Crystal	Symmetry	System	Functional	Remark	Result	measured
Li3H3I2ClBr3	Cm	-0.5% biaxial strain in the (001) plane	DFT (PBEsol)	without LO-TO splitting	maximum zone-center phonon frequency (no LO-TO splitting) 2385 cm^-1	-
NaAgO	Cmme	-	r2SCAN meta-GGA	-	volume 15.4 A^3/atom	NaAgO (I-4m2): volume = 17.37 Å³/atom (diffraction)
W4Mo3	R3m	-	DFT (PBEsol)	-	elastic stiffness constant C33 484.8 GPa; elastic stiffness constant C44 157.4 GPa; Voigt-Reuss-Hill Poisson ratio ν_VRH 0.293; polycrystalline P-wave velocity 5.661 km s⁻¹; transverse wave speed c_T in a polycrystalline solid 3.060 km s⁻¹; θ_D^el 407.5 K	-
LiIrS2	P-3m1	-	TPSS	-	calculated energy band gap 1.27 eV	-
CaOBr	C2/m	-	r2SCAN meta-GGA	doubtful: two programs disagree under PBEsol	average electron effective mass 1.52 m_0	-
TaWGeSi3	P4mm	-	DFT (PBEsol)	-	elastic stiffness constant C33 456.6 GPa; elastic stiffness constant C44 201.1 GPa; Voigt-Reuss-Hill Poisson ratio ν_VRH 0.175; polycrystalline P-wave velocity 6.473 km s⁻¹; transverse wave speed c_T in a polycrystalline solid 4.062 km s⁻¹; θ_D^el 549.4 K	-
ordered Ga0.5Al1.5NP	P3m1	biaxially strained by +4.5% in the (0001) plane	MACE-MPA-0 (machine-learned potential)	-	volume 16.4 A^3/atom	-
KC2N2Br	C2/m	-	r2SCAN meta-GGA	-	bulk modulus B_0 13 GPa	-